- RuCoNiAl3 [P3m1, #156]: r2SCAN formation energy -0.66 eV/atom
- Mg2GeSe4 [Fd-3m, #227], at 3 GPa: PBE0 calculated band gap Eg 0.98 eV [experiment: Mg2GeSe4 (orthorhombic, Pnma) at ambient pressure: band gap = 2.02 eV (single crystal)]
- Sr2PbGeO4 [Pmm2, #25]: r2SCAN average high-frequency dielectric constant 4.105, polarization-averaged long-wavelength refractive index 2.026
- AlB [R-3m, #166]: PBEsol volume 10.6 A^3/atom
- Pt6InGe [P4/mmm, #123]: HISS+SOC calculated band gap Eg 0.00 eV
- CdZn5S6 [P-4m2, #115]: r2SCAN volume 20.4 A^3/atom
- CaMgZn [I4mm, #107]: r2SCAN phonon-limited basal-plane resistivity at 300 K 16.16 μΩ-cm, c-axis ρe-ph at 300 K 13.22 μΩ-cm, electron-phonon interaction constant lambda 0.418, electronic mean free path ℓ at 300 K 9.245 nm
- LaAlSeS [Pm, #6]: TASK electron effective mass 0.48 m_e
- Mg2BN2Cl [C2/c, #15]: PET-MAD-S 1.6 (machine-learned potential) volume 14.9 A^3/atom [experiment: Mg2BN2Cl (Pbca): volume = 14.26 Å³/atom (diffraction)]
- AgCuZnSiSe4 [I-4, #82]: HSE06 (remark: without LO-TO splitting) ω_max(Γ) 415 cm⁻¹
- CuAgV2O6 [R3, #146]: PBEsol (remark: doubtful) average high-frequency dielectric constant 13.58, polarization-averaged long-wavelength refractive index 3.686
- Cd2B [P-3m1], on the lattice of Mg2B: r2SCAN density of states within about 0.2 eV of the Fermi energy 0.291 states/eV per atom
- WAl [P4/nmm]: optB88-vdW density of states within about 0.4 eV of the Fermi energy 0.503 states/eV per atom
- Ca2AlF8 [C2/m, #12], +4.5% shear strain between [100] and [010]: r2SCAN average nearest-neighbor distance 1.979 Å, shortest bond length from F to its first coordination sphere 1.779 Å, maximum first-shell F–neighbour separation r_max 2.372 Å
- ordered Sn0.25Si0.375Ge0.375 [Cm, #8]: r2SCAN volume 24.3 A^3/atom
- Fe3CoB2 [Fmm2]: PBEsol longitudinal sound speed in the polycrystalline material 7.739 km/s, aggregate shear-wave velocity VS 4.397 km/s, Debye temperature from elastic wave velocities 711.8 K